First-principles data

Within r2SCAN meta-GGA, the (0001) surface of Ba2La2Cu13 in R-3m is found to have a workfunction of 2.2 eV.
Within r2SCAN+rVV10, UGa2O6 in No. 8 is found to have an atomic volume of 12 Å3/atom.
Within HSE06 hybrid DFT, TaO5As in No. 85 is found to have a calculated bandgap energy of 5.4 eV.
Experiment gives K4P2O7 (phase not stated) a formation enthalpy of -2.553 eV/atom. Within r2SCAN meta-GGA, K4P2O7 in C2/c is found to have a formation energy of -2.4 eV atom⁻¹.
GaAs strained by +0% and capped with Ga3InAs4, anion layer first was studied in HSE06 with PBE spin-orbit shift and PBE potential alignment (remark: positive if it keeps its carrier in the second material), where its ΔE_c equals -0.250 eV.
ThAs3N in P21/m was studied in r2SCAN meta-GGA, where its net spin moment equals 0.0 Bohr magnetons per atom.
K2Li6Pd in R-3m was studied in r2SCAN meta-GGA, where its mass density equals 1.42 g/cc, its decomposition energy ΔE_d (compound minus competing phases) equals 59 meV per atom, its cohesive energy E_c equals 1.76 eV atom⁻¹ and its DOS at E_F equals 0.35 per eV per atom.
Ag2Th3BaGe4 in No. 166 was studied in r2SCAN meta-GGA, where its net spin moment equals 0.0 Bohr magnetons per atom.
Hg2Mg in No. 139 was studied in DFT (PBEsol), where its mass density equals 11.16 g/cc and its DOS at E_F equals 0.25 per eV per atom.
Within r2SCAN+rVV10, Lu2SiI2 in R-3m is found to have an atomic volume of 31 Å3/atom.
Within r2SCAN+rVV10, UBeO4 in No. 63 is found to have an atomic volume of 12 Å3/atom.
Within an optimally tuned hybrid (PBE-based, with a spin-orbit correction), CdLi2Cl4 in No. 65 is found to have a calculated E_g^dir − E_g (optimally tuned hybrid) of 0.04 eV.
ScMgCu3Se4 in No. 215 was studied in DD-r2SCANH with spin-orbit coupling, where its E_g^dir − E_g (DD-r2SCANH) equals 0.00 eV.
WSe2 doped to 10^20.6 cm⁻³ with tantalum and grown at 950 °C with the anion chemical potential a fraction 0.3 of the way from the anion-poor to the anion-rich limit was studied in VASP (PBEsol) (remark: in holes, at the solubility limit), where its log10 of the doping limit in cm⁻³ equals 21.13.
Sr2SnP2 in Pnma was studied in HSE06 hybrid DFT, where its calculated bandgap energy equals 1.2 eV.
Within HSE06 hybrid DFT, Cs2SnO3 in Cmcm is found to have a calculated bandgap energy of 4.2 eV.
As measured, CaS (Fm-3m) has a smallest direct gap of 5.34 eV. rock-salt CaS in Fm-3m was studied in evGW0 from PBE, where its smallest direct gap from eigenvalue self-consistent GW0 equals 5.47 eV.
Sn2MgY2 in No. 127 was studied in r2SCAN meta-GGA, where its atomic volume equals 26 Å3/atom.
SnInF7 in No. 4 was studied in r2SCAN+rVV10, where its electron band mass equals 0.45 m0.
In experiments on ZnKSb (P63/mmc), the volume is 31.24 Å³/atom (diffraction). Within DFT (PBE), ZnKSb in No. 194 is found to have an atomic volume of 32 Å3/atom.
Within VASP (r2SCAN), InP:C ([C] = 3×10¹³ cm⁻³, ε = −0.55%) is found to have an E_b of 38.9 meV, an rms radial extent of 2.61 nm and a freeze-out temp. of 50.4 K.
CdGaI3 in R-3 was studied in r2SCAN+rVV10, where its calculated direct gap E_g^dir equals 2.00 eV.
Within r2SCAN meta-GGA, a (11-21)-oriented surface of Ni2Si in No. 189 is found to have a r2SCAN molecular adsorption energy of CH4 of -0.07 eV.
Within r2SCAN+D4, GeS in Cmc21 is found to have a net spin moment of 0.0 Bohr magnetons per atom.